Calculated properties

At the SCAN level, RuNbO4 (Cmmm) shows a total magnetic moment per atom of 0.2 Bohr magnetons per atom.
At the PBEsol level, AlGeSiO6 (P2) (on the lattice of GaGeSiO6) shows a D(E) averaged from about 0.2 eV below to about 0.2 eV above EF of 0.752 states/eV per atom.
At the PBEsol level, Ni2CoFe (R-3m) ((0001)-plane biaxial strain: -0.5%) shows a strain component in the direction normal to (0001) of 0.251 %.
At the SevenNet-0 (machine-learned potential) level, Mo4Ta2NbHf (P4/mmm) shows a formation enthalpy of -0.3 eV per atom.
According to PBEsol, Zn3BeMg2Te6 (P3m1) has a formation enthalpy of -0.5 eV per atom.
According to r²SCAN, PdCoSbAs (Pmm2) ((001) biaxial strain, ε∥ = +2.4%, ε⊥ = 0) has an avg. in-plane stress (+ = tension) of 6.370 GPa.
At the PBEsol level, anhydrite (CaSO4) shows a mean atomic volume of 13 Å3/atom. Measurements on it find a volume of 12.72 Å³/atom (diffraction).
At the PBEsol level, TiZrBa2O6 (P4mm) ((001) biaxial strain, ε∥ = +3%, ε⊥ = 0) shows an energy relative to the unstrained structure of 27.26 meV/atom and an avg. in-plane stress (+ = tension) of 10.16 GPa.
According to PBEsol, Mg3CoF8 (Cmmm) has a maximum atom-resolved spin moment of 2.684 μ_B.
At the r2SCAN+D3(BJ)-ATM level, Mo2V2O11 (R-3m) (uniaxially strained by -0.5% along [0001]) (remark: doubtful) shows a mh* (harmonic average over directions) of 2.076 m_e.
According to PBE+U, MgMn3Ge2O8 (C2/m) has a maximum atom-resolved spin moment of 4.610 μ_B.
At the LDA level, Cs2TaNbO6 (P4/mmm) shows an elastic stiffness constant C33 of 399.3 GPa, an elastic stiffness constant C44 of 118.7 GPa, an isotropic Poisson ratio (VRH) of 0.235, a longitudinal sound velocity vl (polycrystalline) of 6.905 km s⁻¹, a transverse elastic wave velocity in the polycrystal of 4.064 km s⁻¹ and a Debye temperature ΘD from the average sound velocity of 564.3 K.
According to GW (G0W0 from PBE), SnHfO4 (R-3m) has a calculated E_gap of 3.2 eV.
According to PBE, ordered ZnS0.4Se0.6 (I-4m2) ((100)-plane biaxial strain: +1%) has a lattice constant c of 28.36 Å, a density ρ of 4.637 g/cm³, an average nearest-neighbor distance of 2.425 Å, a smallest first-neighbour distance of sulfur of 2.388 Å, a d_max from S to its first coordination shell of 2.401 Å and a strain component in the direction normal to (100) of -0.669 %.
According to PBEsol, RuCuAg (I4mm) has a unit-cell edge length a of 2.621 Å, a lattice constant c of 12.05 Å, a density ρ of 10.93 g/cm³, an average nearest-neighbor distance of 2.613 Å, a smallest first-neighbour distance of silver of 2.621 Å and a d_max from Ag to its first coordination shell of 2.860 Å.
According to r²SCAN, OsFeSr2O6 (P4/mmm) (P4/mmm ordered phase, 33% dissimilar pairs) has a spin polarisation in the vicinity of the Fermi level of 11.99 %.